Ti3V2Sn3 [#193] | r2SCAN meta-GGA | cell volume per atom: 18.2 Å^3/atom
CsTl4InAl4Ge5O20 [#81] | HSE06 hybrid DFT | cell volume per atom: 19.2 Å^3/atom
ordered Na0.2Li0.8F [#166] | r2SCAN meta-GGA | cell volume per atom: 8.8 Å^3/atom
Gd2AsO2 [#64] | r2SCAN meta-GGA | cell volume per atom: 19.6 Å^3/atom
AlS [#44] | r2SCAN meta-GGA | cell volume per atom: 23.4 Å^3/atom
Ba5Nb4O15 [P-3m1] | HSE06 hybrid DFT | cell volume per atom: 14.3 Å^3/atom; vs measured: volume = 14.28 Å³/atom (298 K, diffraction)
Li16Cu5Ge5Te3 [#160] | r2SCAN meta-GGA | cell volume per atom: 15.9 Å^3/atom
1T-NbSe2 [#164] | r2SCAN+rVV10 | cell volume per atom: 22.1 Å^3/atom; vs measured: NbSe2 (P-6m2): volume = 22.24 Å³/atom (diffraction)